First-principles data

| compound | space group | system | measured | functional | atomic volume [Å³ per atom] |
|---|---|---|---|---|---|
| F6 Fe1 Fr1 | R-3, No. 148 | - | - | HSE06 hybrid DFT | 19.2 |
| half-Heusler TaIrSn | - | - | - | DFT (PBEsol) | 19.5 |
| Cu1 Nb1 O6 V1 | P1, No. 1 | - | - | DFT (PBEsol) | 13.3 |
| MoAs2 | C2/m | at 20 GPa | MoAs2 (C2) at ambient pressure: volume = 16.77 Å³/atom (diffraction) | DFT (PBEsol) | 15.0 |
| In5 N1 P4 | R3m, No. 160 | under uniaxial strain of +3% in the [0001] direction | - | DFT (PBEsol) | 23.7 |
| Ga1 O4 V1 | I-4, No. 82 | - | - | DFT (PBEsol) | 20.4 |
| NiAs-type PtSn | P63/mmc, No. 194 | biaxial ε∥ = +1.5%, (0001) plane | unstrained PtSn (P63/mmc): volume = 19.81 Å³/atom (diffraction) | revTPSS | 20.3 |
| Ba2 O6 Ti1 Zr1 | Fm-3m, No. 225 | under uniaxial strain of -1.5% in the [111] direction | - | r2SCAN meta-GGA | 13.6 |
| F2 Mg1 Sr1 | R-3m, No. 166 | - | - | r2SCAN+rVV10 | 18.8 |
| Ni1 Si2 Y1 Zn1 | I-4m2, No. 119 | - | - | optB86b-vdW | 15.7 |
| Ni1 Pt2 W1 | Pmmm, No. 47 | - | - | SOGGA | 13.8 |
| Fe2 La1 P2 | I4/mmm, No. 139 | under 6 GPa | - | HSE06 hybrid DFT | 14.5 |